{"compound": "Ta2WB2", "space_group": "P4/mbm", "method": "HSE06", "calculated band gap [eV]": 0.0}
{"compound": "Ruddlesden–Popper Sr3Ti2O7", "system": "Na_Sr (12-fold site), substituted fraction x = 1/6", "method": "r2SCAN", "lattice constant a [Å]": 3.902, "lattice constant c [Å]": 20.31, "mean distance from the doped site to its 12 nearest neighbours [Å]": 2.770, "change in volume per atom [%]": -0.668}
{"compound": "ScAg8(110) surface", "space_group": "I4/mmm", "system": "18.3 Å thick film", "method": "r2SCAN+SOC", "work function [eV]": 4.2}
{"compound": "ScPt2Si2", "space_group": "P4/nmm", "system": "Zr_Sc, substituted fraction x = 1/8", "method": "PBEsol", "density of states within about 0.4 eV of the Fermi level [states/eV per atom]": 0.406}
{"compound": "TaMo5Mn2Ru4", "space_group": "I4mm", "method": "HSE06", "calculated band gap [eV]": 0.0}
{"compound": "Ca2PdAl3", "space_group": "R-3m", "system": "neutral Vac_Al, 24-atom supercell", "method": "HLE17", "density of states within about 0.4 eV of the Fermi level [states/eV per atom]": 0.501}
{"compound": "InGa3AlP3As2", "space_group": "C222", "method": "PET-OMAD-S (machine-learned potential)", "formation energy [eV per atom]": -0.3}
{"compound": "MgPd5Zn2", "space_group": "I4/mmm", "method": "r2SCAN+D3(BJ)+SOC", "density of states within about 0.2 eV of the Fermi level [states/eV per atom]": 0.208}
{"compound": "BaCaNi4Ge2(11-20) surface", "space_group": "P-6m2", "system": "6.1 Å thick film", "method": "PBEsol", "work function [eV]": 3.4}
{"compound": "Fe2Co3Ge", "space_group": "P-3m1", "method": "HISS", "density of states within about 0.2 eV of the Fermi level [states/eV per atom]": 0.105, "spin polarisation near the Fermi level [%]": 98.75, "largest spin moment on one atom [μB]": 3.364}
{"compound": "BaCrS2(100) surface", "space_group": "P4/nmm", "system": "4.5 Å thick film", "method": "PBEsol+DMFT", "calculated band gap [eV]": 0.0}
{"compound": "In4NPAs2", "space_group": "P-42m", "method": "N12", "density of states within about 0.4 eV of the Fermi level [states/eV per atom]": 0.171}
{"compound": "2H-YCuO2", "space_group": "P63/mmc", "system": "Au_Cu, substituted fraction x = 1/8", "method": "PBEsol", "substitution energy [eV]": 0.6}
{"compound": "SrAuBi", "space_group": "P-6m2", "method": "PBEsol", "volume [Å³ per atom]": 30, "measured": "SrAuBi (P63/mmc): volume 28.80 Å³/atom (diffraction)"}
{"compound": "Cr2ZrS4", "system": "(001) film, around 11 Å in thickness, indices relative to the ordered structure's axes, outermost S exchanged for O", "method": "PBEsol", "net magnetic moment [μB per atom]": 0.6}
{"compound": "Pb2CdS3(001) surface", "space_group": "Immm", "system": "18.2 Å thick film", "method": "MGGAC", "calculated smallest direct gap [eV]": 1.389}